| compound | symmetry | system | observed | method | remark | result |
|---|---|---|---|---|---|---|
| CaZrAu2Ga2 | P-6m2, no. 187 | - | - | r²SCAN | - | magnetic moment 0.00 μ_B/atom |
| Ni3In6Pb | Pmmn, no. 59 | - | - | r²SCAN | - | calculated band-gap energy 0.00 eV |
| Sc3AsTe3 | I4132, no. 214 | - | - | r²SCAN | - | magnetic moment 0.00 μ_B/atom |
| (10-10)-oriented Lu2Se surface | P63/mmc, no. 194 | - | - | r²SCAN | - | surface energy σ 0.82 J/m^2 |
| Ta3Sn | Pm-3n, no. 223 | - | - | r²SCAN | −2.97 eV on another face | DFT-r2SCAN adsorption energy of atomic oxygen -3.258 eV |
| NaTiO(AsO4) | P21/c | (100) surface | - | HSE06, as a correction to r²SCAN+rVV10 | - | ionization energy I from DFT-HSE06 8.84 eV; electron affinity χ calculated with HSE06 4.08 eV |
| BaPb2Bi2 | R-3m, no. 166 | - | - | r²SCAN | - | ρ_calc 8.28 g/cm^3; E_compound − E_competing phases -23 meV/atom; cohesive energy of the solid 2.95 eV atom⁻¹; DOS at E_F 0.04 per eV per atom |
| (001)-oriented La2IrPd3Ge4 surface | P4mm, no. 99 | - | - | r²SCAN | - | surface energy σ 1.35 J/m^2 |
| SrCoRuO5 | P21/c, no. 14 | - | - | r²SCAN | - | calculated lowest direct bandgap 0.47 eV |
| (10-11)-oriented MoSn2 surface | P6222, no. 180 | - | - | r²SCAN | - | work function 4.27 eV |
| Ni4Nb2O9 | Pbcn | - | volume 10.57 Å³/atom (diffraction) | r²SCAN | - | volume 10.5 Å³/atom |
| (001)-oriented LiRhGe4 surface | I4/mcm, no. 140 | - | - | r²SCAN+rVV10 | - | work function 3.41 eV |
| Sc4Sb2O | I4/mmm, no. 139 | - | - | r²SCAN+rVV10 | - | {001} Wulff area fraction 29.4 % |
| BaMg9Ag2 | I41/amd, no. 141 | - | - | r²SCAN | - | formation energy E_f of the most favorable swap defect between two different elements 0.35 eV |
| GaAsSe3 | Cmc21, no. 36 | - | - | G0W0@r²SCAN | - | calculated E_g (G0W0) 1.61 eV |
| (110)-oriented chalcopyrite cadmium tin arsenide surface | - | - | - | the study of adsorption in HSE06+D4 (starting from r²SCAN+rVV10's structures) | - | oxygen adsorption energy E_ads at the HSE06-D4 level 1.30 eV; sulfur adsorption energy E_ads at the HSE06-D4 level 0.01 eV; ΔE_O* − ΔE_S* at the HSE06-D4 level 1.29 eV |
| V4AlC3 MAX phase | P63/mmc, no. 194 | - | - | r²SCAN | - | E_f -0.61 eV atom⁻¹ |
| TiVO3 | R3c, no. 161 | - | - | r²SCAN | - | shear modulus 87 GPa; Young's modulus E 231 GPa |
| Pa2Os6B | Fm-3m | - | - | r²SCAN+rVV10 | - | magnetic moment 0.00 μ_B/atom |
| ScTa4C5 | R-3m, no. 166 | - | - | r²SCAN | - | volume 11.3 Å³/atom |
| (212)-oriented Pd13Ge2 surface | P-1, no. 2 | - | - | RPBE | - | work function 4.83 eV |
| CdAu2GeSe2S2 | C2 | - | - | r²SCAN+rVV10 | - | shear modulus 13 GPa; Young's modulus E 36 GPa |
| Ag5I4Cl | R3m, no. 160 | - | - | r²SCAN+rVV10 | - | magnetic moment 0.00 μ_B/atom |
| (010)-oriented CuPSe surface | Pnma, no. 62 | - | - | GGA-PBEsol | - | surface energy σ 0.45 J/m^2 |
| (111)-oriented L12 TiIr3 surface | Pm-3m, no. 221 | - | - | r²SCAN | - | surface energy σ 2.72 J/m^2 |
| Ag3SbO4 | P4122, no. 91 | treated as non-magnetic | - | HSE06 | - | calculated band-gap energy 1.20 eV |
| Ba2GeN | P21/c, no. 14 | - | - | r²SCAN+rVV10 | - | magnetic moment 0.00 μ_B/atom |
| (110)-oriented Be2GeSiN4 surface | I-4, no. 82 | - | - | HSE06, as a correction to r²SCAN+rVV10 | - | ionization energy I from DFT-HSE06 7.32 eV; hybrid-functional (HSE06) electron affinity at the most stable facet 2.60 eV |
| (100)-oriented BaPbTi2O6 surface | Amm2, no. 38 | - | - | G0W0@r²SCAN, with the vacuum from r²SCAN | from the mean of two faces 2.4 eV apart | G0W0 ionization potential 5.71 eV; G0W0 electron affinity 2.07 eV |
| (010)-oriented TiTaSi surface | Fddd, no. 70 | - | - | r²SCAN | - | work function 3.91 eV |
| strontium zirconate | Pnma, no. 62 | - | - | GGA-PBEsol | - | calculated lowest direct bandgap 3.78 eV |
| SrP3 | C2/m, no. 12 | - | - | r²SCAN | - | E_f -0.78 eV atom⁻¹ |